Simulation summary

Q: What does GGA-PBEsol give for the (100) facet of silicon(IV) oxide (space group Pna2_1) (film 12.7 angstroms in thickness)?
A: The calculated Eg^dir is 2.414 eV.
Experiment gives bulk SiO2 (P42/mnm) an optical gap of 8.75 eV (single crystal, 290 K, optical absorption threshold).

Q: What does optB88-vdW give for a two-dimensional (2D) nanosheet of HfZrSn2S8 (space group Pm) (1L nanosheet)?
A: The calculated Eg^dir is 1.607 eV.

Task: estimate the PBE0@PBE result for the (11-20) facet of ordered Ga0.5Al0.5Sb (space group P3m1) (film 8.8 angstroms in thickness).
Answer: calculated Eg^dir 2.457 eV

Q: What does PW91 give for a two-dimensional (2D) nanosheet of SnPtS4 (space group P2/m) (1L nanosheet)?
A: The calculated Eg^dir is 1.830 eV.

Q: What does LDA give for a two-dimensional (2D) nanosheet of indium(II) telluride (space group R3m) (1L nanosheet)?
A: The calculated Eg^dir is 1.575 eV.
Experimentally, InTe (P63/mmc) has a band gap of 1.8 eV (film, 2 layers, scanning tunnelling spectroscopy).

Task: estimate the HSE result for the (010) facet of Ag2GeS3 (space group Cmc2_1) (film 10.4 angstroms in thickness).
Answer: calculated Eg^dir 2.072 eV
Experiment gives bulk Ag2GeS3 (Cmc21) a smallest direct gap of 2.13 eV (powder, UV-vis diffuse reflectance).

Task: estimate the GGA-PBEsol result for the (110) surface of MgTe (space group Fm-3m) (4.2 Å film).
Answer: calculated Eg^dir 1.437 eV
Experimentally, bulk MgTe (F-43m) has a band gap of 3.67 eV (2 K).

Task: estimate the GGA-PBE result for the (001) facet of NaCl-type sodium bromide (film 11.8 angstroms in thickness).
Answer: calculated Eg^dir 4.304 eV
Experimentally, bulk NaBr (NaCl structure, Fm-3m) has a band gap of 7.5 eV.

Q: What does GGA-PBE give for the (100) surface of KLaTi2O6 (space group I-42m) (5.5 Å film)?
A: The calculated Eg^dir is 3.071 eV.

Task: estimate the HSE03 result for the (11-20) facet of ordered In0.6Al0.4As (space group R3m) (film 4.2 angstroms in thickness).
Answer: calculated Eg^dir 2.377 eV

Q: What does r2SCAN+D4 give for the (100) surface of Cd2HgTe3 (space group I-4m2) (7.1 Å film)?
A: The calculated Eg^dir is 1.417 eV.

Task: estimate the HSE06@PBE result for lead monoselenide (space group Cmcm).
Answer: calculated Eg^dir 1.199 eV
When PbSe (rocksalt, Fm-3m) is measured, the smallest direct gap is 0.29 eV (300 K, direct).

Task: estimate the GGA-PBE result for Ga3P2Sb (space group Imm2).
Answer: calculated Eg^dir 0.418 eV
In the lab, Ga3P2Sb (alloy, F-43m) shows a band gap of 1.65 eV (film).

Task: estimate the HSE06@PBE result for HfNF (space group F-43m).
Answer: calculated Eg^dir 5.650 eV

Q: What does HSE06@PBE give for the (10-10) facet of ordered Li3Sb0.5As0.5 (space group R-3m) (film 6.5 angstroms in thickness)?
A: The calculated Eg^dir is 1.091 eV.

Task: estimate the HSE06@PBE result for the (10-10) facet of wurtzite zinc monoselenide (film 14.0 angstroms in thickness).
Answer: calculated Eg^dir 2.474 eV
Measurements on bulk ZnSe (wurtzite, P63mc) find a band gap of 2.8 eV (300 K, direct).

Q: What does HSE give for the (110) surface of InN (space group F-43m) (10.7 Å film)?
A: The calculated Eg^dir is 1.036 eV.
In experiments on bulk InN (zincblende, F-43m), the band gap is 0.61 eV (direct).

Task: estimate the GGA-PBE result for the (110) surface of HfGeTe4 (space group Cmc21) (3.8 Å film).
Answer: calculated Eg^dir 1.310 eV

Task: estimate the rSCAN result for a two-dimensional (2D) nanosheet of ZrSSe (space group P3m1) (N = 4 layers).
Answer: calculated Eg^dir 1.371 eV

Task: estimate the HSE06@PBE result for double perovskite strontium magnesium tungstate (space group I4/m).
Answer: calculated Eg^dir 4.765 eV
Experiment gives it an optical gap of 3.6 eV (at room temperature, from the onset of optical absorption).

Task: estimate the LDA result for the (0001) facet of corundum-type diindium trioxide (film 4.8 angstroms in thickness).
Answer: calculated Eg^dir 1.318 eV
In experiments on bulk In2O3 (cubic, Ia-3), the band gap is 2.8 eV (direct).

Q: What does HSE06@PBE give for the (110) surface of GeSiO4 (space group I41md) (8.6 Å film)?
A: The calculated Eg^dir is 4.868 eV.

Task: estimate the GGA-PBEsol result for the (100) facet of Si2CGe (space group Pmn2_1) (film 6.8 angstroms in thickness).
Answer: calculated Eg^dir 0.766 eV

Q: What does GGA-PBEsol give for ordered Mg0.5Zn0.5O (space group R-3m)?
A: The calculated Eg^dir is 2.928 eV.
In the lab, Mg0.5Zn0.5O (alloy, P63mc) shows a band gap of 4.5 eV (film).